rev-vdW-DF2 predicts that PbH3Cl (Cmc21) (at a pressure of 1 GPa) has a mean atomic volume of 16.6 Å³ per atom.
rev-vdW-DF2 predicts that NbVI6 (P-31m) has a mean atomic volume of 34.7 Å³ per atom.
r²SCAN predicts that manganese monosilicide (Pm-3m) has a mean atomic volume of 10.6 Å³ per atom. When MnSi (P213) is measured, the volume is 11.82 Å³/atom (diffraction).
HSE06+D3 predicts that C8H6N2O2S4 (P-1) (at a pressure of 1 GPa) has a mean atomic volume of 11.8 Å³ per atom. As measured, C8H6N2O2S4 (P-1) at ambient pressure has a volume of 12.81 Å³/atom (298 K, diffraction).
HSE06 gives Pb4Sn2Se5Te (P3m1) (at a pressure of 2 GPa) (remark: doubtful: the k-mesh, or the interpolation on it, may be too coarse) a mean atomic volume of 28.7 Å³ per atom.
PBEsol predicts that AgFeSnSe4 (Imma) (+1% (001) biaxial strain) has a mean atomic volume of 22.1 Å³ per atom.
PET-OMat-S (machine-learned potential) gives Hf3Ti2O10 (R-3m) a mean atomic volume of 10.3 Å³ per atom.
AM05 gives Ba4Ga6O12S (I-43m) a mean atomic volume of 20.2 Å³ per atom.
HSE06 gives Mn3FeB3C (Pm) (+0.8% (001) biaxial strain) (remark: doubtful: it relaxed to a cell whose proportions differ from the given one's by over 8%) a mean atomic volume of 9.1 Å³ per atom.
PBEsol gives YAuSnS3 (Cmcm) (-0.75% (001) biaxial strain) a mean atomic volume of 23.1 Å³ per atom.
SG4 gives Cu2HgSiS2Te2 (Fmm2) a mean atomic volume of 22.8 Å³ per atom.
PBEsol predicts that MnAuZn6 (P4/mmm) (NM calculation) has a mean atomic volume of 13.6 Å³ per atom.
PBEsol gives Ga2In4As3Sb3 (P3m1) a mean atomic volume of 29.5 Å³ per atom.
PBEsol gives CoPt6In (P4/mmm) (remark: not the ground state) a mean atomic volume of 15.0 Å³ per atom.
PBEsol gives CaAuIn (Pnma) (at 4 GPa) a mean atomic volume of 22.1 Å³ per atom. In the lab, CaAuIn (Pnma) at ambient pressure shows a volume of 23.72 Å³/atom (diffraction).
PBEsol predicts that MgAl2Se4 (Ama2) has a mean atomic volume of 25.0 Å³ per atom.